crystal, symmetry, system, theory, remark, result, expt.
BaCa2(AsO4)2, R-3, -, QSGW, -, calculated VBM–CBM gap 8.48 eV, -
Hf2Ta2Al3, P6/mmm, -, "r2SCAN, from the optical spectrum", -, free-carrier plasma frequency ωp 3.34 eV, -
monoclinic Ag2CO3, -, -, r2SCAN+rVV10, -, calculated density 6.32 g/cm3; energy above the lowest-energy combination of other phases -85 meV/atom; E_coh 4.64 eV/atom, density 6077 kg/m³ (298 K)
ZnMoO2, C2/m, -, HSE06, -, magnetization M 0.00 Bohr magnetons per atom, -
Ni-diopside (CaNiSi2O6), -, -, HSE06, with a line 91% as strong at 954 cm⁻¹, "ν (strongest IR line, HSE06) 882 1/cm", -
BaTe2O6, Cmcm, -, HSE06, -, "300 K lattice thermal conductivity (LTC) along a from the Peierls–Boltzmann equation using HSE06 2.16 W m-1 K-1; HSE06 phonon thermal conductivity in the b direction at 300 K from Boltzmann transport theory 0.41 W m-1 K-1; lattice part of the thermal conductivity parallel to c at 300 K (Boltzmann transport theory, HSE06 hybrid DFT) 1.87 W m-1 K-1; MFP below which phonons contribute 50% of κ_lat at 300 K (HSE06, BTE) 1.6 nm; average isotopically pure lattice thermal conductivity at 300 K (BTE, HSE06) 1.49 W m-1 K-1; HSE06-BTE ratio of four-phonon to total scattering for heat-conducting modes at T = 300 K 18.0 %", -
In2Ga4O9 (0001), P-3c1, -, r2SCAN, -, γ_surf 1.17 J/m², -
Bi3ScO6, R-3, -, HSE06, -, calculated minimum direct band gap 3.58 eV; calculated E_gap with SO coupling 3.14 eV, -
CaRh2O4, Pnma, -, r2SCAN, -, V/N 10.8 Å³ per atom, volume 10.48 Å³/atom (diffraction)
Nb4GaC2 (10-11), P6_3/mmc, -, r2SCAN, -, γ_surf 2.48 J/m², -
Fe3GaSi2, P4/mmm, "(112) surface, no spin", r2SCAN, -, work function φ 4.84 eV, -
SrCaMgAs2, Cmc2_1, -, r2SCAN+rVV10, -, maximum directional lattice thermal conductivity at 300 K from the Boltzmann transport equation with r2SCAN 3.63 W m-1 K-1, -
MgHgO2, R-3m, -, HSEsol, -, clamped-ion dielectric permittivity ε(∞) 4.54; lowest zone-center optical phonon frequency 140 1/cm; top of the phonon spectrum at Γ with the LO–TO correction applied 782 1/cm, -
Na2Zn3F8, C2/m, -, r2SCAN, -, formation enthalpy -2.71 eV/atom, -
Li2MgGeO4, Pmn2_1, -, HSE06, -, calculated VBM–CBM gap 5.87 eV, "band gap 5.47 eV (orthorhombic Pmn2_1, powder, 300 K, diffuse reflectance spectroscopy)"
AuInO2, P6_3/mmc, -, HSE06, -, "300 K lattice thermal conductivity (LTC) along a from the Peierls–Boltzmann equation using HSE06 20.27 W m-1 K-1; HSE06 phonon thermal conductivity in the b direction at 300 K from Boltzmann transport theory 20.27 W m-1 K-1; lattice part of the thermal conductivity parallel to c at 300 K (Boltzmann transport theory, HSE06 hybrid DFT) 41.82 W m-1 K-1; MFP below which phonons contribute 50% of κ_lat at 300 K (HSE06, BTE) 124.8 nm; average isotopically pure lattice thermal conductivity at 300 K (BTE, HSE06) 27.50 W m-1 K-1; HSE06-BTE ratio of four-phonon to total scattering for heat-conducting modes at T = 300 K 9.9 %", -
AgZn2InTe4, I-42m, -, "AMSET without the carriers' screening of phonons (r2SCAN's bands fitted to HSE06's, with spin-orbit coupling)", -, "AMSET-predicted Seebeck coefficient α at 600 K for 10¹⁹ cm⁻³ electron doping -133 μV K⁻¹; 1/τ_POP (electrons, pure crystal, 600 K) 38.4 per ps; POP share of the total electron scattering rate at 600 K (pure crystal) 93 %", -
LiMg2InTe4, I-42m, -, r2SCAN+rVV10, -, elastic shear modulus 12 GPa; Young's modulus 33 GPa, -
Sr3Sb2Te2S4, R-3m, -, "Kwant, on bands from HSE06 with spin-orbit coupling", -, peak forward tunneling current density 1.1 log₁₀ of A/cm²; zero-bias tunnelling resistance-area product R0A -2 log₁₀ of Ω cm²; tunneling current density at 0.3 V reverse bias -0.27 log₁₀ of A/cm², -
Sc2SbS, R-3m, spin-orbit: if heavy, "Ziman's formula (on r2SCAN's electron-phonon coupling, with PBEsol's spin-orbit correction)", -, temperature coefficient of the phonon-limited resistivity at 300 K 0.371 % per K, -
YNi5Zn7, Imm2, -, r2SCAN, -, calculated VBM–CBM gap 0.00 eV, -
Rh2In2Sn, P-3m1, -, r2SCAN, -, r2SCAN resistivity of a square wire of width 8 nm at 300 K 21.4 micro-ohm cm, -
LiNbO3-type ZnTiO3, R3c, -, r2SCAN, -, calculated minimum direct band gap 3.34 eV, ZnTiO3 (R-3): band gap 3.06 eV
KVO2(SO4), P2_1/c, -, r2SCAN+U, -, calculated density 2.52 g/cm3; energy above the lowest-energy combination of other phases 56 meV/atom, -